DFT results

AuCo3 (space group Pm-3m, #221) by AM05 => volume 12.0 Å³ per atom
Ge2NbSi2Ti3 (space group Pmmm, #47), at 16 GPa by MACE-MPA-0 (machine-learned potential) => volume 14.3 Å³ per atom
ordered Mg0.25Zn0.75O (space group I-42m, #121) by PET-OMat-S (machine-learned potential) => volume 12.3 Å³ per atom
TbN (terbium nitride) (space group Fm-3m, #225) by PET-OMat-S (machine-learned potential) => volume 15.1 Å³ per atom; vs expt.: volume 15.01 Å³/atom (diffraction)
Li2MnO2 (space group P-3m1, #164) by vdW-DF => volume 9.8 Å³ per atom; vs expt.: volume 9.38 Å³/atom (diffraction)
AlSb (aluminum antimonide) (space group Cmcm, #63) by PET-OMAD-S (machine-learned potential) => volume 22.5 Å³ per atom; vs expt.: AlSb (F-43m): volume 28.86 Å³/atom (diffraction)
ordered Hf0.4Ti0.6N (space group C2/m, #12), -1.6% biaxial strain in the (001) plane by WC => volume 10.1 Å³ per atom
ordered In0.2Ga0.8P0.6As0.4 (space group R3m, #160), +1% uniaxial strain along [0001] by PET-OMAD-S (machine-learned potential) => volume 22.3 Å³ per atom
AsNiSe3 (space group C2/m, #12), at 4.5 GPa by r2SCAN+rVV10 => volume 19.4 Å³ per atom
BrCo2P (space group P3m1, #156) by rev-vdW-DF2 => volume 18.1 Å³ per atom
C3Ge2Si5 (space group Imm2, #44) by GFN1-xTB (tight binding) (remark: doubtful: it relaxed to a cell whose proportions differ from the given one's by over 8%) => volume 15.0 Å³ per atom
AsBiSr3 (space group Pm-3m, #221), at 3 GPa by PBEsol => volume 35.9 Å³ per atom
δ′-niobium nitride, +0.8% uniaxial strain along [0001] by PBE => volume 10.9 Å³ per atom; vs expt.: unstrained NbN (P63/mmc): volume 10.55 Å³/atom (diffraction)
S2SnTa (space group P63/mmc, #194), +2% biaxial strain in the (0001) plane by r2SCAN => volume 21.7 Å³ per atom; vs expt.: unstrained S2SnTa (P63/mmc): volume 20.49 Å³/atom (diffraction)
HfS2SnTe2 (space group Pm, #6) by optB88-vdW => volume 29.1 Å³ per atom
Ti2MoPt (space group Fm-3m) by PBE => volume 15.5 Å³ per atom
CrPtS4 (space group P2/m, #10) by rVV10 => volume 18.4 Å³ per atom
La2O6PbSn (space group R-3, #148), -1.2% uniaxial strain along [11-20] by MACE-MPA-0 (machine-learned potential) => volume 16.6 Å³ per atom
Ba2FeNbO6 (barium iron niobate) (space group Amm2, #38), -1.5% biaxial strain in the (001) plane by CHGNet 0.3.0 (machine-learned potential) => volume 13.8 Å³ per atom
Ag2CuO3 (space group C2/c, #15), +4.5% uniaxial strain along [100] by MACE-MPA-0 (machine-learned potential) => volume 13.6 Å³ per atom
ordered V3Ge0.5Si0.5 (space group Pm-3, #200), +1.2% uniaxial strain along [001] by SevenNet-l3i5 (machine-learned potential) => volume 13.3 Å³ per atom
BInSb2 (space group P-4m2, #115) by PET-MAD-S 1.6 (machine-learned potential) => volume 25.6 Å³ per atom
AlC2V (space group P3m1, #156), -1% biaxial strain in the (0001) plane by PET-OMAD-S (machine-learned potential) => volume 10.3 Å³ per atom
GeIrNiSi (space group Pm, #6) by PBEsol => volume 13.9 Å³ per atom
Sb2Se3 (antimony triselenide) (space group Pnma, #62), +0.75% uniaxial strain along [010] by PBE+D3(BJ) => volume 26.4 Å³ per atom; vs expt.: unstrained Sb2Se3 (Pnma): volume 26.92 Å³/atom (diffraction)
wurtzite aluminum arsenide by LDA => volume 22.4 Å³ per atom; vs expt.: AlAs (F-43m): volume 22.67 Å³/atom (diffraction)
Al3As2Ga3N3P (space group P31m, #157), -3.6% biaxial strain in the (0001) plane by PET-OMat-S (machine-learned potential) => volume 15.8 Å³ per atom
Au2BiCa4Pb (space group R-3m, #166) by PET-OMAD-S (machine-learned potential) => volume 26.1 Å³ per atom
S2Se2TaV (space group P3m1, #156) by PBE+D3(BJ) => volume 19.1 Å³ per atom
MgPbS2 (space group R3m, #160), at 4 GPa by LDA => volume 24.9 Å³ per atom
ZnSiO3 (space group R32), +1.5% uniaxial strain along [11-20] by PBEsol => volume 9.0 Å³ per atom; vs expt.: unstrained ZnSiO3 (C2/c): volume 11.05 Å³/atom (diffraction)
CMoTiZr (space group P-6m2, #187) by PET-OMat-S (machine-learned potential) => volume 15.0 Å³ per atom